At the DFT (r2SCAN) level, tetragonal Zr2NiN2 (I4/mmm, tetragonal) shows an E_f of -1.56 eV atom⁻¹.
At the r2SCAN+rVV10 level, trigonal Y2TeI2 (P-3m1, trigonal) shows a volume of 34.1 Å3/atom.
At the hybrid DFT (HSE06) level, orthorhombic WMg3N4 (Fmm2, orthorhombic) shows a calculated minimum direct band gap of 2.37 eV and a calculated E_gap with SO coupling of 2.18 eV.
In the lab, ZnAu (Pm-3m) shows a formation enthalpy of -46.1 kJ/mol, or -0.239 eV/atom (298 K). According to DFT (r2SCAN), β′-ZnAu has an E_f of -0.22 eV atom⁻¹.
According to DFT (r2SCAN), tetragonal BiCa3F4 (P4/mmm, tetragonal) has a volume of 17.7 Å3/atom.
According to r2SCAN+rVV10, hexagonal SnSrNa (P63/mmc, hexagonal) has an energy width of the hyperbolic regime of 0.00 eV, a CIELAB chroma C*ab of 8, a perceptual lightness L* of 70, an a* (CIE 1976 L*a*b*) of -3, a b* of -7 and a minimum plasma frequency over polarization directions of 2.47 eV.
According to DFT (LDA), orthorhombic BiAuSbAs5P8 (Pnma, orthorhombic) has a magnetic moment of 0.00 μ_B/atom.
According to r2SCAN, from the Fermi surface, CuRh2Se4 (Fd-3m) has an average plasma frequency of 1.86 eV.
At the r2SCAN+rVV10 level, tetragonal Ac2BaTe4 (I-42d, tetragonal) shows a magnetic moment of 0.00 μ_B/atom.
At the hybrid DFT (HSE06) level, monoclinic Hg2Sb4O5Br4 (P21/c, monoclinic) shows a calculated minimum direct band gap of 3.37 eV.
According to r2SCAN, averaged at 300 K, PbGe3Se4 (Pm) has a ⟨mh*⟩ of 0.73 m_e.
At the r2SCAN, from the optical spectrum level, HfRuP (P-62m) shows a plasma frequency of the conduction electrons of 3.02 eV.
At the r2SCAN+rVV10 level, orthorhombic TiBF (Cmcm, orthorhombic) shows a planar-surface αs of 54 %, a plasmonic figure of merit −ε′/ε″ at 633 nm of 0.00, a spectral reflectance at 633 nm of 48 % and a reflectance difference between polarizations at 633 nm of 27 points.
According to hybrid DFT (HSE06), monoclinic GeSeS (Cc, monoclinic) has a volume of 26.7 Å3/atom.
At the r2SCAN+rVV10 level, KAuSe (Pmma) shows an E_f of -0.77 eV atom⁻¹.
As measured, PbI2 (layered hexagonal, P-3m1) has a highest zone-centre phonon of 94.1 cm⁻¹ (film, 300 K, Raman). At the r2SCAN+rVV10 level, PbI2 (Pmma) (remark: without LO-TO splitting) shows a highest Γ-point phonon frequency of 120 cm-1.
According to DFT (r2SCAN), tetragonal PtNb5Hf2 (P4/mmm, tetragonal) has a magnetic moment of 0.00 μ_B/atom.
According to DFT (r2SCAN), monoclinic CsIClF (Cm, monoclinic) has a mass density of 3.88 g/cm3 and an E_coh of 2.67 eV atom⁻¹.
According to DFT (r2SCAN), cubic TlLiCs2F6 (Fm-3m, cubic) has a magnetic moment of 0.00 μ_B/atom.
According to DFT (r2SCAN), trigonal Au2ThP2 (P-3m1, trigonal) has a magnetic moment of 0.00 μ_B/atom.
According to DFT-PBEsol, orthorhombic InSr2N (Cmcm, orthorhombic) has a volume of 25.2 Å3/atom.
At the DFT-PBEsol level, tetragonal PtLaSi3 (I4mm, tetragonal) shows a magnetic moment of 0.00 μ_B/atom.
At the r2SCAN+rVV10 level, monoclinic Cr2NiS4 (C2/m, monoclinic) shows an effective mass of electrons of 0.85 m_e.
According to r2SCAN+rVV10, orthorhombic calcium chloride (Pnnm, orthorhombic) has a r2SCAN BTE 4ph share of heat-carrying phonon scattering at room temperature of 21 % and a κL along the highest-κ direction at room temperature (r2SCAN, BTE) of 2.78 W m⁻¹ K⁻¹.
According to DFT-PBE, cubic SnZnPt (F-43m, cubic) (wavelength: 633, thickness: 10) has a minimum plasma frequency over polarization directions of 7.64 eV, a spectral reflectance at 633 nm of 75 %, a plasmonic figure of merit −ε′/ε″ at 633 nm of 1.66, a perceptual lightness L* of 79, an a* (CIE 1976 L*a*b*) of 14 and a b* of 18.
At the r2SCAN+D4 level, ZnN4H8Cl2 (C2/m) shows an E_f of -0.47 eV atom⁻¹.
At the r2SCAN+rVV10 level, tetragonal Pd2BaP4 (I4/mmm, tetragonal) shows an energy width of the hyperbolic regime of 0.00 eV, a CIELAB chroma C*ab of 11, a perceptual lightness L* of 68, an a* (CIE 1976 L*a*b*) of -2, a b* of 11 and a minimum plasma frequency over polarization directions of 2.62 eV.
At the DFT (r2SCAN) level, rhombohedral V3ZrH4 (R-3m, rhombohedral) (no spin) shows an E_f of -0.27 eV atom⁻¹.
According to DFT (r2SCAN), monoclinic TaNa3Cs2O5 (C2/c, monoclinic) has a magnetic moment of 0.00 μ_B/atom.
At the r2SCAN+rVV10 level, rhombohedral Sn3Sr14As12 (R3, rhombohedral) shows a magnetic moment of 0.00 μ_B/atom.
At the r2SCAN, averaged at 300 K level, hexagonal barium monoxide (P63/mmc, hexagonal) shows a ⟨mh*⟩ of 1.67 m_e.
According to r2SCAN+rVV10, monoclinic Cs2GeSbAs (C2/m, monoclinic) has a magnetic moment of 0.00 μ_B/atom.